First-principles data

Formula; Space group; Functional; Remark; E_form [eV/atom]; experiment
Sc2GeS4; R-3m, rhombohedral; rVV10; -; -0.88; -
Heusler Co2FeSi; -; GGA-PBEsol; -; -0.39; formation enthalpy = -154 kJ/mol (powder, 298 K, high-temperature direct synthesis calorimetry)
ScHfRuPt; F-43m; GGA-PBEsol; -; -0.87; -
ZnSbSe; Pmn21, orthorhombic; PET-OMat-S (machine-learned potential); doubtful: it relaxed to a cell whose proportions differ from the given one's by over 8%; -0.14; -
CdIn2GeAs4; I-42m, tetragonal; GGA-PBEsol; -; -0.12; -
Au2GeTe3; Imm2; TPSS; doubtful: it includes the strain energy of another functional's geometry; 0.05; -
Fe2NiTe3; R-3c; GGA-PBEsol; -; -0.06; -
Ba2AgGa; R3m, rhombohedral; TM; doubtful: it includes the strain energy of another functional's geometry; -0.24; -
Zr4ZnGa; I422, tetragonal; PET-OMAD-S (machine-learned potential); -; -0.34; -
ordered PtSi0.75Ge0.25; Pm, monoclinic; LDA; doubtful: it includes the strain energy of another functional's geometry; -0.65; -
CrRh2Sn; I4/mmm; r²SCAN; -; -0.41; -
LiCa2AsO; P4/mmm; rMS-RPBEl; -; -1.71; -